Calculated properties

When the (100) facet of americium(III) oxychloride (AmOCl) (P4/nmm, no. 129) (3.9 Å film) is calculated with HSEsol, the magnetic moment per atom is 2.00 μB/atom. When the Pd8AuIn2(001) surface (C2/m, no. 12) (6.0 Å film) is calculated with r²SCAN+SOC, the work function φ is 4.40 eV. We ran MACE-MPA-0 (machine-learned potential) on a neutral V_{Nb} center (14-fold site) in martensitic NbCo2Sn (32-atom cell, from the pure elements) and found that its formation enthalpy is 0.89 eV. We ran DFT-PBEsol on Sc2Hf3ZrAl6 (Imm2, no. 44) and found that its average DOS within approximately ±0.4 eV of the Fermi level is 0.764 states/eV per atom and its alloy formation enthalpy from the Imma parent compounds ScZr2Al3 and ScHf2Al3 is 2.145 meV per atom. We ran rVV10 on a Sb_{Se} center (site 2 of 3) in Ge4SSe3 (Pc, no. 7) (1 in 12) and found that its computed widest band gap in the vicinity of the Fermi level is 0.564 eV and its computed occupied-unoccupied gap is 0.000 eV. In experiments on GeS0.25Se0.75 (alloy, Pnma), the band gap is 1.27 eV (nanostructure, diffuse reflectance). When lanthanum lutetium oxide (LaLuO3) (Pnma, no. 62) is calculated with DFT-HSE06, the onset of the high-absorption region (α ≥ 10/μm) is 6.814 eV, the reflectivity R(λ = 589 nm) is 11.89 %, the refractive index at 589 nm is 2.053, the extinction coefficient k at 589 nm is 0.000, the refractive index at 193 nm is 2.615 and the extinction coefficient k at 193 nm is 0.001. We ran r²SCAN+rVV10 on a Zn_{Si} center in iron monosilicide (FeSi) (Pm-3m, no. 221) (1 in 16) and found that its average DOS within approximately ±0.4 eV of the Fermi level is 0.166 states/eV per atom. We ran DFT-r2SCAN on a neutral Ag_{In} center in MnAgIn2Se4 (I-42m, no. 121) (32-atom cell, from the pure elements) and found that its formation enthalpy is -0.52 eV. We ran DFT-HSE06 on a Zr_{Cu} center in wurtzite-stannite Cu2CdSiS4 (12.5% Zr) and found that its computed widest band gap in the vicinity of the Fermi level is 1.048 eV, its computed occupied-unoccupied gap is 0.775 eV, its total magnetic moment per cell is 1 Bohr magnetons and its maximum site-projected spin moment is 0.594 Bohr magnetons. Measurements on undoped Cu2CdSiS4 (orthorhombic, Pmn21) find a band gap of 2.45 eV. When a Ge_{Sn} center in CuAlSnSe4 (I-4, no. 82) (1 in 5) is calculated with DFT-HSE06, the computed widest band gap in the vicinity of the Fermi level is 1.866 eV and the computed occupied-unoccupied gap is 1.866 eV. Experiment gives undoped CuAlSnSe4 (tetragonal) a band gap of 1.9 eV. We ran r²SCAN+rVV10 on the SrZn2Sn2(100) surface (P21/m, no. 11) (18.7 Å film) and found that its surface formation energy is 0.78 J/m^2. We ran DFT-r2SCAN on MgSc4Ag5 (P4/mmm, no. 123) and found that its lattice constant a is 3.369 Å, its unit cell dimension c is 17.27 Å, its density is 6.300 g/cm3, its average nearest-neighbour interatomic distance is 2.936 Å and its minimum interatomic distance is 2.907 Å. When the MgZn2Te3(100) surface (I-4m2, no. 119) (8.7 Å film) is calculated with r²SCAN+D4, the surface formation energy is 0.41 J/m^2. We ran DFT-r2SCAN on the Co7Pt6(10-11) surface (R-3m, no. 166) (4.0 Å film) and found that its average nearest-neighbour interatomic distance is 2.431 Å, its vertical distance between the film's topmost and bottommost nuclei is 3.164 Å and its minimum interatomic distance is 2.307 Å. When a W_{Mo} center (next to 2 Mo and 6 V) in V3Mo4 (R-3, no. 148) (1 in 16) is calculated with r²SCAN+SOC, the ΔE_sub is 0.10 eV. We ran DFT-HSE06 on a Li_{W} center in tungsten diarsenide (WAs2) (C2/m, no. 12) (1 in 12) and found that its average DOS within approximately ±0.4 eV of the Fermi level is 0.276 states/eV per atom.